Computed values

At the AM05 level, beta-tridymite SiO2 in P6_3/mmc (-2.4% isotropic strain within the (0001) plane) shows a harmonic average of the effective mass of holes over crystal directions of 1.351 mₑ.
According to DFT-PBE, Ga4P2AsSb in I-4 has a theoretical energy gap of 0.81 eV.
At the PET-OMAD-S (machine-learned potential) level, AlGa3P3N in R3m shows a frequency of the lowest Γ-point optical mode (negative values denote imaginary frequencies) of 109.1 1/cm.
At the DFT-HSE06 level, W2S3Se in Pmc2_1 (remark: doubtful: it includes the strain energy of another functional's geometry) shows a configurational energy (Pmm2 ordering taken as zero) of -1.792 meV atom⁻¹.
When CdSe (F-43m) is measured, a = 6.05 Å (cubic, 300 K) and the density is 5.655 g/cm³ (zincblende, 300 K). According to DFT-PBEsol, zinc-blende CdSe in F-43m has an a-axis lattice constant of 6.090 Å, a ρ of 5.628 g/cm3, an average nearest-neighbor distance of 2.637 Å, a minimum first-shell coordination distance d_min of Cd of 2.637 Å and a longest Cd bond length in the first coordination shell of 2.637 Å.
According to DFT-PBEsol, CsCl-type CsI in Pm-3m (at 2 gigapascals) has a harmonic average of the effective mass of holes over crystal directions of 0.798 mₑ.
According to GFN1-xTB (tight binding), WMo3S7Te in P3m1 (-2% isotropic strain within the (0001) plane) has a ΔE vs. the undeformed cell of 9.103 meV atom⁻¹ and an avg. in-plane stress (+ = tension) of -4.321 GPa.
According to DFT-PBEsol, InScO3 in R3m has an average electron effective mass of 0.29 mₑ.
Measurements on LiH (Fm-3m) find a volume of 8.16 Å³/atom (diffraction). At the DFT-PBEsol level, NaCl-type LiH shows a cell volume per atom of 7.9 Å3/atom.
When FeCl3 (R-3) at ambient pressure is measured, the ordered moment is 4.3 μB (for Fe, 4.2 K, neutron diffraction). According to DFT-PBE, FeCl3 (iron chloride) in Pm-3m (at 8 gigapascals) has a largest single-site spin moment (m_max) of 3.460 μ_B.
According to DFT (LDA), Si2CGe in Pmn21 (-1.5% biaxial strain in the (001) plane) has an electronic DOS in a window of about ±0.2 eV centered on the Fermi energy of 0.128 states/eV per atom.
According to DFT-PBE, RuWO5 (ruthenium tungsten oxide) in I4mm has a cell volume per atom of 17.3 Å3/atom.
According to DFT-PBEsol, Al2S2Te in I4_1md has a harmonic average of the effective mass of holes over crystal directions of 1.705 mₑ.
At the DFT-PBEsol level, GaAlInB5N8 in Pm shows a minimum first-shell coordination distance d_min of N of 1.453 Å and a longest N bond length in the first coordination shell of 1.905 Å.
At the DFT-r2SCAN level, TiNbAlC (titanium niobium aluminum carbide) in P-6m2 shows a ρ of 5.274 g/cm3 and an average nearest-neighbor distance of 2.317 Å.
At the DFT-PBE level, zinc-blende InSb in F-43m (+2% biaxial strain in the (001) plane) shows a ΔE vs. the undeformed cell of 4.578 meV atom⁻¹ and an avg. in-plane stress (+ = tension) of 0.996 GPa.
According to DFT (LDA), In3Ga3NAs5 in Pm has a cell volume per atom of 22.5 Å3/atom.
According to DFT-PBE, lacunar spinel Mo4AlS8 in F-43m has a largest single-site spin moment (m_max) of 0.097 μ_B.
According to PET-OMat-S (machine-learned potential), Ga4Al4N7As in Cm has a ΔEf of -0.75 eV/atom.
In experiments on In (I4/mmm), the C11 is 44.5 GPa (single crystal, 293 K), the C12 is 40.06 GPa (tetragonal, single crystal, 300 K, adiabatic), the C13 is 41.51 GPa (tetragonal, single crystal, 300 K, adiabatic) and the C33 is 45.3 GPa (bct, single crystal, 300 K). According to DFT-PBE, In in I4/mmm has an electronic DOS in a window of about ±0.2 eV centered on the Fermi energy of 0.474 states/eV per atom, a Fermi-surface average of vF of 14.39 10⁵ m/s, an elastic constant C11 of 34.75 GPa, an elastic constant C12 of 34.55 GPa, an elastic constant C13 of 37.25 GPa and an elastic constant C33 of 36.09 GPa.
According to PET-OMat-S+D3(BJ) (machine-learned potential), Bi2TeSe in P3m1 (remark: without LO-TO splitting) has a highest Γ-point phonon frequency of 159 1/cm.
According to DFT-PBE, PbZnTe2 (lead zinc telluride) in R-3m has a cell volume per atom of 29.3 Å3/atom.
According to MACE-MPA-0 (machine-learned potential), CdZnSn4O10 in Amm2 (-2% biaxial strain in the (010) plane) has a cell volume per atom of 13.8 Å3/atom.
At the DFT-PBEsol level, NiV2O6 in P-1 (+1% uniaxial strain along [001]) shows a theoretical energy gap of 0.59 eV.
Experimentally, unstrained Si (4-layer polytype, P63/mmc) has a highest zone-centre phonon of 516 cm⁻¹ (powder, Raman at room temperature). According to PW91, hexagonal diamond Si in P6_3/mmc (+1% uniaxial deformation along [1-100]) (remark: without LO-TO splitting) has a highest Γ-point phonon frequency of 497 1/cm.
According to DFT-PBE, BaSrTi2O6 (barium strontium titanium oxide) in P4/mmm (-3% isotropic strain within the (110) plane) has a cell volume per atom of 12.1 Å3/atom.
In experiments on unstrained AlSb (F-43m), the band gap is 1.6 eV (300 K). According to B3PW91, AlSb (aluminum antimonide) in F-43m (-4.5% isotropic strain within the (001) plane) has a theoretical energy gap of 1.70 eV.
At the DFT-r2SCAN level, HfZrO4 (hafnium zirconium oxide) in R-3m shows an average electron effective mass of 0.96 mₑ.
According to DFT-r2SCAN, intermetallic Zr5CuSn3 in P6_3/mcm (+1.5% uniaxial deformation along [0001]) has a theoretical energy gap of 0.00 eV.
At the DFT-PBEsol level, GeSiS2Se2 in C2 shows a frequency of the lowest Γ-point optical mode (negative values denote imaginary frequencies) of 55.34 1/cm.
Experimentally, Al2O3 (R-3c) has a = 4.759 Å (α (corundum)) and a density of 4 g/cm³ (hexagonal). At the DFT-PBE level, alpha-Al2O3 in R-3c shows an a-axis lattice constant of 4.815 Å, a unit-cell parameter c of 13.14 Å, a ρ of 3.851 g/cm3 and an average nearest-neighbor distance of 1.876 Å.
According to DFT-r2SCAN, Hf2ZrSnS8 (hafnium zirconium tin sulfide) in I-42m has an average electron effective mass of 0.55 mₑ.